DFT results

We ran DFT (PBE) on a free-standing 2D crystal of ordered MgI1.25Br0.75 (+1.5% biaxial strain in its plane) and found that its electron affinity χ is 2.87 eV.
We ran DFT (PBEsol) on ordered Sn0.5Si0.125Ge0.375 in P3m1 (+3% biaxial strain in the (0001) plane) and found that its ε⊥ (normal to the (0001) plane) is -1.429 %.
When ordered Si0.5Ge0.125Sn0.375 in P2 is calculated with DFT-LDA, the density of states within about 0.2 eV of the Fermi energy is 0.041 states/eV per atom.
When iron monoxide (FeO) in Fm-3m (started as I4/mmm) is calculated with BLYP, the calculated E_gap is 0.00 eV.
When In4 S2 Se1 Te1 in P3m1 is calculated with SevenNet-l3i5+D3(BJ) (machine-learned potential), the isotropic shear modulus μ (Hill approximation) is 10.24 GPa, the Hill Young's modulus EH is 27.38 GPa, the c11 is 56.68 GPa, the c12 is 29.33 GPa, the c13 is 15.33 GPa and the c33 is 33.49 GPa.
When Bi1 Cs2 H6 Rb1 in Fm-3m is calculated with WC, the conduction-band effective mass is 0.35 m0.
When monoclinic barium bismuth oxide in C2/m (+0.5% biaxial strain in the (001) plane) is calculated with r2SCAN meta-GGA, the average volume per atom is 16.7 Å³/atom. In the lab, unstrained BaBiO3 (C2/m) shows a volume of 16.42 Å³/atom (diffraction).
When Al4Sb3P in P-43m (+2% uniaxial strain along [111]) is calculated with DFT (PBEsol) (remark: doubtful), the average high-frequency dielectric constant is 11.56.
When S4 Sn1 Ta1 in Cmmm (at 3 GPa) is calculated with DFT (PBEsol), the average volume per atom is 21.0 Å³/atom.
We ran r2SCAN meta-GGA on CaCd2P2 in P-3m1 (at 6 GPa) and found that its hole effective mass (harmonic mean over directions) is 0.218 m0.
We ran DFT (PBE) on rocksalt aluminium nitride (-3% biaxial strain in the (001) plane, other dimensions held) and found that its mean nearest-neighbor separation is 1.974 Å, its shortest N–X distance (X in the first shell) is 1.974 Å and its longest N–neighbour distance in the first coordination sphere is 2.035 Å.
When Cl2 In1 N2 V1 in Cm is calculated with PBE+D3(BJ), the ΔEf is -0.59 eV atom⁻¹.
When Au1 Bi1 Ni2 in Fm-3m is calculated with MACE-MPA-0 (machine-learned potential), the lowest zone-center optical phonon frequency (negative if imaginary) is 88.07 cm^-1.
When Ca3PCl3 in Pm-3m (+2.4% shear strain between [110] and [001]) is calculated with GW (G0W0 from PBE), the calculated direct band gap is 3.363 eV.
We ran PET-OMat-S (machine-learned potential) on SnSiO4 in Pmn21 and found that its average volume per atom is 10.2 Å³/atom.
We ran GFN1-xTB (tight binding) on Ga4SbAs3 in P-43m (on the lattice of In4SbAs3) and found that its polycrystalline longitudinal sound velocity is 3.456 km s⁻¹, its transverse wave speed cT in a polycrystalline solid is 2.170 km s⁻¹ and its Debye temperature ΘD from the average sound velocity is 229.7 K.